Simulation summary

r²SCAN run on Y2Pt3CuSi4(001) slab (space group P-4m2, no. 115), top layer Pt, then 2 Si finished: electron work function = 4.8 eV
r²SCAN run on HfTi3N4 (space group Pm-3m), (210) surface, ending in HfTiN2 over Ti2N2 finished: electron work function = 2.5 eV
r²SCAN run on DyCu4Ag (space group F-43m), (110) surface, ending in half a plane of Cu over DyCu2Ag finished: electron work function = 4.2 eV
r2SCAN+rVV10 run on HgGeTe(01-11) slab (space group P3m1, no. 156), top layer Te, then HgGe finished: electron work function = 4.4 eV
r²SCAN run on Al6Ge5(0001) slab (space group R-3c, no. 167), top layer Ge, then 3 Al finished: electron work function = 4.9 eV
r²SCAN run on Nb(211) slab, top layer a half-occupied layer of Nb, then Nb finished: electron work function = 4.1 eV [measured: work function = 4.45 eV ((211) face)]
r²SCAN run on Ca5Au3(110) slab (space group I4/mcm, no. 140), top layer Au, then 2 Ca finished: electron work function = 3.1 eV
r²SCAN run on Cr3GaC (space group Pm-3m), (100) surface, ending in Cr2C over CrGa finished: electron work function = 4.3 eV
r²SCAN run on TiIrPtAl(101) slab (space group I-4m2, no. 119), top layer a half-occupied layer of Pt, then Al finished: electron work function = 4.6 eV
r²SCAN run on Hf5Si3(10-10) slab (space group P63/mcm, no. 193), top layer Hf, then Hf and Si finished: electron work function = 3.6 eV
r²SCAN run on EuAuIn4 (space group Cmcm), (112) surface, ending in In over Au finished: electron work function = 4.0 eV
r²SCAN run on Ba3Gd2O7(105) slab (space group I4/mmm, no. 139), top layer a half-occupied layer of Ba, then 5 O finished: electron work function = 4.5 eV
r²SCAN run on Mg2In3Sn3(001) slab (space group Pmmm, no. 47), top layer a half-occupied layer of Sn, then MgIn finished: electron work function = 4.2 eV
r²SCAN run on Ti4VIn3(001) slab (space group P4/mmm, no. 123), top layer In, then Ti, In, Ti and In finished: electron work function = 3.7 eV
r²SCAN run on Cu10Hg3Zn2Sn5S20(11-4) slab (space group C2, no. 5), top layer Hg3Zn2Sn5S10, then Cu10S10 finished: electron work function = 5.2 eV
r²SCAN run on SrHgSn(0001) slab (space group P63mc, no. 186), top layer Hg, then Sn finished: electron work function = 4.4 eV
r²SCAN run on Y7Pd2Se2(011) slab (space group Imm2, no. 44), top layer Y, then Y and Se finished: electron work function = 2.8 eV
r²SCAN run on β1-Cu3Al(111) slab (space group Fm-3m, no. 225), top layer a half-occupied layer of Cu, then Cu and Al finished: electron work function = 4.5 eV
r²SCAN run on TiCuGe2(112) slab (space group P4/nmm, no. 129), top layer Ge, then Ti2Cu2Ge2 finished: electron work function = 4.6 eV
r²SCAN run on B2 ScMg(111) slab (space group Pm-3m, no. 221), top layer Sc, then Mg finished: electron work function = 3.0 eV
r²SCAN run on YCo2RhSi2(110) slab (space group Imma, no. 74), top layer a half-occupied layer of Rh, then Si finished: electron work function = 4.4 eV
r²SCAN run on Ca2ZnSi3(010) slab (space group Fmmm, no. 69), top layer a half-occupied layer of Ca, then ZnSi3 finished: electron work function = 2.7 eV
r²SCAN run on Heusler Co2MnSi (space group Fm-3m), (110) surface, ending in Co2MnSi over Co2MnSi finished: electron work function = 4.7 eV
r²SCAN run on half-Heusler MgNiSb (space group F-43m), (100) surface, ending in half a plane of Ni over MgSb finished: electron work function = 4.0 eV